Simulation summary

Mg2Zn2Se3Te (Cm) / PBEsol+D3(BJ) / hole effective mass (harmonic mean over directions): 0.319 m_0
spinel cadmium gallium oxide (Fd-3m) / HSE06@PBE / calculated smallest valence-to-conduction band gap at the same k-point: 3.072 eV [experimental value: band gap 3.5 eV (powder, diffuse reflectance)]
CdZn2Te3 (I-4m2) / DFT (PBEsol) / calculated smallest valence-to-conduction band gap at the same k-point: 0.944 eV
Ba2YTaO6 (P4/mmm) / DFT (PBEsol) / lattice parameter a: 5.959 Å / unit-cell parameter c: 4.212 Å / mass density: 7.109 g/cm³ / ⟨d_NN⟩: 2.210 Å / minimum distance from Y to its nearest neighbors: 2.106 Å / longest Y bond length in the first coordination shell: 2.250 Å
NaAgSe (P4/nmm), -0.75% biaxial strain in the (001) plane / r2SCAN meta-GGA / mean atomic volume: 21.4 Å³ per atom
Hf2ZrWC4 (C2/m) / PET-OMat-S (machine-learned potential) / bulk modulus: 254 GPa
GeSi5 (P3m1) / revPBE (remark: doubtful: it includes the strain energy of another functional's geometry) / heat of formation: 0.02 eV/atom
aluminium sulphide (Al2S3) (P-3m1) / PBE+D3(BJ) / single-crystal elastic constant C33: 47.08 GPa / single-crystal elastic constant C44: 9.14 GPa / VRH Poisson's ratio: 0.264
ordered W0.25Mo0.75Te2 (Imm2), +1% uniaxial strain along [100] / rev-vdW-DF2 / hole effective mass (harmonic mean over directions): 1.456 m_0 / strain energy: 0.863 meV/atom / uniaxial stress σ (positive in tension): 1.131 GPa
ordered Sn0.5Si0.5C (P3m1), +2.4% biaxial strain in the (0001) plane / DFT (PBEsol) / hole effective mass (harmonic mean over directions): 0.414 m_0
ordered Hf0.5Zr0.5Se2, ultrathin sheet / DFT-LDA / IP: 5.69 eV
TaSTe, sheet / DFT (PBE) (remark: without LO-TO splitting) / maximum zone-center phonon frequency (no LO-TO splitting): 319 cm-1
TiSTe, ultrathin sheet / r2SCAN meta-GGA (remark: doubtful) / work function φ: 5.06 eV
Cu5Pt3 (P-6m2) / EAM (force field) (remark: without LO-TO splitting) / maximum zone-center phonon frequency (no LO-TO splitting): 290 cm-1
InAlPSb (Pmm2), +1.5% uniaxial strain along [100] / PBE+D3 / calculated smallest valence-to-conduction band gap at the same k-point: 0.413 eV
TiSn3S4Se4 (C2/m), +2% biaxial strain in the (010) plane / SevenNet-l3i5 (machine-learned potential) / strain energy: 3.520 meV/atom / average in-plane stress (σ_xx + σ_yy)/2 (tensile > 0): 1.083 GPa
cubic strontium titanium oxide / r2SCAN meta-GGA / VRH Poisson's ratio: 0.234 / v_L (polycrystal): 8.307 km/s / S-wave velocity of the polycrystalline material: 4.893 km/s / Debye characteristic temperature from elastic data: 706.6 K [experimental value: Poisson's ratio 0.232 (bulk), longitudinal speed of sound 8.03 km/s (perovskite, isotropic aggregate), transverse speed of sound 4.778 km/s (perovskite, 298 K, Hill average of single-crystal elastic constants, ultrasonic pulse), Debye temperature 515 K (from heat capacity below 9 K, on a single crystal)]
NaCl-type copper monobromide / GFN1-xTB (tight binding) / mean atomic volume: 19.9 Å³ per atom [experimental value: CuBr (F-43m): volume 23.03 Å³/atom (diffraction)]
AgLiCuS2 (I-4m2) / SevenNet-0 (machine-learned potential) / mean atomic volume: 16.5 Å³ per atom
PbCuO2 (P4/nmm) / rev-vdW-DF2 / electronic density of states near the Fermi level (within about 0.2 eV): 0.258 states/eV per atom
anatase-type ZrO2 (I41/amd) / PET-OMAD-S (machine-learned potential) / mean atomic volume: 14.2 Å³ per atom [experimental value: ZrO2 (P21/c): volume 11.72 Å³/atom (diffraction)]
LiAuO (Fddd) / r2SCAN meta-GGA / lowest zone-center optical phonon frequency (negative if imaginary): -161.6 cm-1
antiperovskite Ni3ZnN, on the lattice of Ni3ZnC / rSCAN / electronic density of states near the Fermi level (within about 0.2 eV): 0.617 states/eV per atom / highest spin magnetic moment among all atomic sites: 0.000 μB
TiSSe, ultrathin sheet / MACE-MPA-0 (machine-learned potential) / mean 2D Young's modulus: 69.60 N/m